First-principles data

compound	space group	case	method	result	expt.
Sn<sub>2</sub>ZrHfPb<sub>4</sub>O<sub>12</sub>	Amm2	-1% (100) biaxial strain	PET-OMAD-S (machine-learned potential)	mean atomic volume 13.8 Å3/atom	-
SnHfCa<sub>2</sub>O<sub>6</sub>	P4/mmm	-	MACE-MPA-0 (machine-learned potential)	mean atomic volume 13.6 Å3/atom	-
Ga<sub>3</sub>AlP<sub>3</sub>As	Cm	-	r²SCAN	theoretical electronic band gap 1.76 eV	-
carrollite (copper cobalt sulfide)	-	pressurized to 1.5 GPa	SCAN	theoretical electronic band gap 0.00 eV	CuCo2S4 (Fd-3m) at ambient pressure: band gap 0 eV (a metal, no gap)